ScMgHfGaB5 (P-3m1); DFT (r2SCAN); surface energy weighted by Wulff facet area fractions 1.77 J m⁻²; fraction of the Wulff shape covered by the predominant {hkl} family 53 %; flatness of the Wulff construction 2.36; elongation ratio of the Wulff shape 1; 5 nm particle formation energy -0.517 eV atom⁻¹
Tm3Ru2 intermetallic (I4/mmm); DFT (r2SCAN); enthalpy of formation -0.5 eV atom⁻¹
BaScSiO4F (C2/c); hybrid DFT (HSE06); calculated smallest direct gap 6.02 eV
yttrium zirconium germanide YZrGe2 (Pmn21); DFT (r2SCAN); shear modulus 55 GPa; elastic modulus (E) 141 GPa
Ta5V16S40 (Pm); DFT (r2SCAN); K0 39 GPa
magnesium chromium oxide Mg3Cr2O9 (P21/m); DFT (r2SCAN); ρ 2.76 g/cm³; cohesive energy per atom 5.04 eV atom⁻¹
gadolinium aluminum oxide Gd3AlO6 (Cmc21); DFT (r2SCAN); K0 147 GPa
Ca36RhN11Te18 (P321); HSEsol; calculated Eg (with SOC) 2.13 eV; ρ 4.10 g/cm³; E_hull (compound itself excluded from the hull) 16 meV/atom
ScH2Br (Pca21); DFT (r2SCAN); V/N 16 Å3/atom
bismuth copper sulfide BiCuS2 (P3m1); hybrid DFT (HSE06); calculated E_gap 1.0 eV; vs experiment: BiCuS2 (Pnma): band gap = 1.65 eV (approximate value)
Bi2O3 (I-43d); DFT (r2SCAN); V/N 22 Å3/atom; vs experiment: Bi2O3 (P-421c): volume = 16.91 Å³/atom (diffraction)
NiHg4 intermetallic (Im-3m); r2SCAN+rVV10; K0 76 GPa
Rb3TlCu2Nb2O2Te6 (P21); HSEsol; net magnetization 0.0 μ_B/atom
palladium selenide Pd33Se4 (P4/mmm); r2SCAN+rVV10 (remark: the magnetic order is undecided); largest local moment 0.34 Bohr magnetons; magnetization 0.08 T; spin polarization ratio at the Fermi energy (absolute value) 30 %; energetic preference for ferromagnetism over the lowest-lying alternative ordering 0.0 meV per magnetic atom
KNaY2Zr2O8 (P-421m); DFT (r2SCAN); K0 95 GPa
ZnSi2N2 (Pbca); r2SCANh; enthalpy of formation -0.6 eV atom⁻¹